{"formula": "Heusler YCu₂In", "sg": "Fm3̄m", "xc": "PET-OMAD-S (machine-learned potential)", "Voigt–Reuss–Hill shear modulus [GPa]": 36.76, "Young's modulus E in the Hill approximation [GPa]": 97.12, "elastic stiffness coefficient c11 [GPa]": 128.1, "elastic stiffness coefficient c12 [GPa]": 71.53, "elastic stiffness coefficient c44 [GPa]": 43.81, "isotropic Poisson ratio (VRH)": 0.321}
{"formula": "fluorite CdF2", "sg": "Fm-3m", "case": "+1.5% biaxial strain in the (001) plane", "measured": "unstrained CdF2 (Fm-3m): highest zone-centre phonon = 315 cm⁻¹ (300 K, Raman scattering)", "xc": "PBEsol", "remark": "without LO-TO splitting", "ω_max(Γ) [cm^-1]": 314}
{"formula": "rock-salt BaS", "sg": "Fm-3m", "case": "+1.5% biaxial strain in the (111) plane, other dimensions held", "measured": "unstrained BaS (NaCl structure, Fm-3m): smallest direct gap = 3.94 eV (2 K, at X)", "xc": "PBEsol", "theoretical direct gap Eg,dir [eV]": 2.184}
{"formula": "B3N2P", "sg": "I-4m2", "case": "+2% biaxial strain in the (100) plane, other dimensions held", "xc": "MACE-MPA-0+D3(BJ) (machine-learned potential)", "E_strain [meV/atom]": 11.30, "avg. in-plane stress (+ = tension) [GPa]": 11.91}
{"formula": "cubic boron arsenide", "case": "at 10 GPa", "xc": "PBEsol", "effective mass of electrons [m₀]": 0.28}
{"formula": "hcp Hf", "sg": "P63/mmc", "case": "+2% biaxial strain in the (0001) plane", "xc": "PBE", "mean density of states in a window of roughly ±0.2 eV centred on EF [states/eV per atom]": 0.753, "average Fermi velocity [10⁵ m/s]": 4.168, "E_strain [meV/atom]": 11.28, "avg. in-plane stress (+ = tension) [GPa]": 3.894}
{"formula": "nitratine (sodium nitrate)", "measured": "bulk modulus = 25.8 GPa (298 K)", "xc": "PBEsol", "compression modulus [GPa]": 29}
{"formula": "CuAu-I AlGaAs₂", "xc": "PBEsol", "Voigt–Reuss–Hill shear modulus [GPa]": 41.12, "Young's modulus E in the Hill approximation [GPa]": 103.3, "isotropic Poisson ratio (VRH)": 0.257, "hardness (Vickers, empirical estimate) [GPa]": 6.209, "longitudinal wave speed cL in a polycrystal [km s⁻¹]": 5.293}